First-principles data

Pt2GeSn in Amm2 by PET-OMat-S (machine-learned potential) => energy relative to the ordered Pmmn structure 25.10 meV atom⁻¹
Au₄B in #166, (0001)-plane biaxial strain: -2.4% by WC => average DOS within approximately ±0.2 eV of the Fermi level 0.362 states/eV per atom
RbCd4Bi3 in P4/mmm by r²SCAN => calculated E_gap 0.0 eV
Cr₅Ir in #123, (001)-plane biaxial strain: -3% by PBEsol => length of lattice vector a 2.732 Å, unit cell dimension c 9.161 Å, mass per unit volume 10.98 g/cm3, average nearest-neighbor distance ⟨dNN⟩ 2.429 Å, shortest Cr nearest-neighbour distance 2.392 Å, d_max from Cr to its first coordination shell 2.822 Å
C₄H₄N₆S₂ in #15, under 2 GPa by r2SCAN+D3(BJ) => length of lattice vector a 13.18 Å, cell parameter along the b axis 5.926 Å, unit cell dimension c 9.878 Å, mass per unit volume 2.024 g/cm3, average nearest-neighbor distance ⟨dNN⟩ 1.245 Å, shortest N nearest-neighbour distance 1.045 Å; vs measured: C4H4N6S2 (C2/c): a = 14.052, b = 6.404, c = 9.928 Å (single crystal, 293 K, single-crystal X-ray diffraction, on the paper's own axes)
FeMnNi3 in Cmcm by PBEsol+DMFT => largest screened d-shell local moment in the paramagnetic phase 3.534 μB, largest instantaneous d-shell moment m_inst 3.693 μB
Y₂Pt₆Al in #12 by PET-OMat-S (machine-learned potential) => E_f -1.1 eV per atom
SrMnInP in #129 by r²SCAN => mass per unit volume 4.777 g/cm3, average nearest-neighbor distance ⟨dNN⟩ 2.788 Å, length of lattice vector a 4.124 Å, unit cell dimension c 11.79 Å, ⟨dNN⟩ (In site, 4-fold coordination) 2.916 Å
MnCo₄Al₅ in #123, +1.5% [100] uniaxial strain, lateral dimensions fixed by PBEsol => average nearest-neighbor distance ⟨dNN⟩ 2.464 Å, shortest Al nearest-neighbour distance 2.454 Å, d_max from Al to its first coordination shell 3.154 Å
Co₇GeSi₆ in #123 by PBEsol => average DOS within approximately ±0.4 eV of the Fermi level 0.651 states/eV per atom, spin polarisation of the electronic states near the Fermi level -25.04 %, maximum atom-resolved spin moment 0.522 μB
Cr₅Mn in #65 by MEAM (force field) => volume per atom 12 Å³ per atom
Zn₃Pb₅Se₄Te₄ in #8, keeping the Zn₃Hg₅Se₄Te₄ lattice by HSE06 => calculated E_gap 0.9 eV
CaTi₂O₄ in #63, under +3% shear between [100] and [001] by GFN1-xTB (tight binding) => average DOS within approximately ±0.4 eV of the Fermi level 0.830 states/eV per atom, energy relative to the unstrained structure 0.839 meV atom⁻¹, tangential stress 1.614 GPa
TiW₂S₈ in #164 by MS0 => electron effective mass m* 1.03 m_0
Ga₃AlPAs₃ in #25, +3% [100] uniaxial strain, lateral dimensions fixed by MGGAC => calculated E_gap 2.0 eV
CoPtRu2Si5 in P3m1, on the lattice of CoPtNi2Si5 by HSEsol => calculated E_gap 0.0 eV
SrCdTi₂N₄ in #99 by r2SCAN-L => calculated Eg^dir 0.704 eV
beta-diniobium carbide, -2% [112̄0] uniaxial strain by PBEsol => volume per atom 14 Å³ per atom
SnGe in #38, -0.5% [100] uniaxial strain by LDA => calculated E_gap 0.0 eV
Ni₂Te in #63 by rVV10 => length of lattice vector a 3.675 Å, cell parameter along the b axis 15.98 Å, unit cell dimension c 3.713 Å, mass per unit volume 7.461 g/cm3, average nearest-neighbor distance ⟨dNN⟩ 2.513 Å
InAl₅As₄P₂ in #156 by r²SCAN => c33 162.9 GPa, c44 34.90 GPa, Hill-averaged Poisson ratio 0.265, empirically estimated Vickers hardness 6.464 GPa, polycrystalline longitudinal elastic wave velocity vl 6.025 km s⁻¹, polycrystalline transverse sound velocity 3.405 km s⁻¹
W₂RuCo₂Si₄ in #156 by r2SCAN+rVV10 => volume per atom 14 Å³ per atom
Mg4WTe3O16 in C2, -3% biaxial strain in the (001) plane by PBEsol => volume per atom 11 Å³ per atom
Pt₄Ni₃Sn in #139, FM ordering by PBEsol => polycrystalline transverse sound velocity 2.191 km s⁻¹, elastic-constant Debye temperature TD 305.3 K